{"formula": "orthorhombic zinc metasilicate (ZnSiO₃)", "sg": "Pnma", "xc": "GGA-PBEsol", "volume per atom [Å³ per atom]": 8.3, "experiment": "ZnSiO3 (C2/c): volume 11.05 Å³/atom (diffraction)"}
{"formula": "orthorhombic Nb₃TaC₃ (niobium tantalum carbide)", "sg": "Cmcm", "xc": "r²SCAN", "volume per atom [Å³ per atom]": 12.5}
{"formula": "Pt3Cu2", "sg": "P-3m1", "xc": "SevenNet-0 (machine-learned potential)", "volume per atom [Å³ per atom]": 14.3}
{"formula": "rhombohedral GdTlSe₂ (gadolinium thallium selenide)", "sg": "R3̄m", "xc": "GGA-PBEsol", "volume per atom [Å³ per atom]": 28.3}
{"formula": "orthorhombic Cs₂CaCl₂IBr", "sg": "Cmcm", "xc": "HSE", "volume per atom [Å³ per atom]": 40.4}
{"formula": "RbIF", "sg": "Fmmm", "xc": "GGA-PBEsol", "volume per atom [Å³ per atom]": 29.6}
{"formula": "orthorhombic titanium monotelluride (TiTe)", "sg": "Pnma", "xc": "PET-MAD-S 1.6 (machine-learned potential)", "volume per atom [Å³ per atom]": 21.5, "experiment": "TiTe (P63/mmc): volume 20.34 Å³/atom (diffraction)"}
{"formula": "monoclinic K₂AuBr₅ (potassium gold bromide)", "sg": "C2/m", "xc": "r²SCAN", "volume per atom [Å³ per atom]": 34.1}